First-principles data

1. WC-type niobium mononitride, +1.5% equibiaxial strain in (11-20): PBE atomic volume 11.2 Å³/atom [expt.: unstrained NbN (P-6m2): volume = 10.44 Å³/atom (diffraction)]
2. ZrSi3O8 (space group P3), +1.6% uniaxial strain along [0001]: PET-OMAD-S (machine-learned potential) atomic volume 18.7 Å³/atom
3. rhombohedral nickel monoxide (space group R-3m): PBEsol atomic volume 8.7 Å³/atom [expt.: NiO (Fm-3m): volume = 9.08 Å³/atom (diffraction)]
4. B1 scandium antimonide: PET-MAD-S 1.6 (machine-learned potential) atomic volume 25.6 Å³/atom [expt.: volume = 24.87 Å³/atom (diffraction)]
5. Pb2SnNbO6 (space group P4/mmm): AM05 atomic volume 13.9 Å³/atom
6. monoclinic HfZr2N3 (space group C2/m): r2SCAN atomic volume 11.9 Å³/atom
7. w-BN (space group P63mc): r²SCAN+rVV10 atomic volume 5.9 Å³/atom [expt.: BN (F-43m): volume = 5.91 Å³/atom (diffraction)]
8. scheelite lanthanum niobate, +0.5% equibiaxial strain in (001): PBE atomic volume 14.5 Å³/atom [expt.: unstrained LaNbO4 (C2/c): volume = 13.85 Å³/atom (diffraction)]
9. cubic In4Sb3As (space group P-43m): PET-MAD-S 1.6 (machine-learned potential) atomic volume 33.2 Å³/atom
10. tetragonal Sr2TiZrO6 (space group P4/mmm): LDA atomic volume 12.6 Å³/atom
11. monoclinic ZrTiSe4 (space group P2/m), -1% equibiaxial strain in (100): PBE+D3(BJ) atomic volume 22.0 Å³/atom [expt.: unstrained ZrTiSe4 (P2/m): volume = 23.13 Å³/atom (diffraction)]
12. 3R-MoSSe (space group R3m), +1% equibiaxial strain in (0001): GFN1-xTB (tight binding) (remark: doubtful: it relaxed to a cell whose proportions differ from the given one's by over 8%) atomic volume 19.1 Å³/atom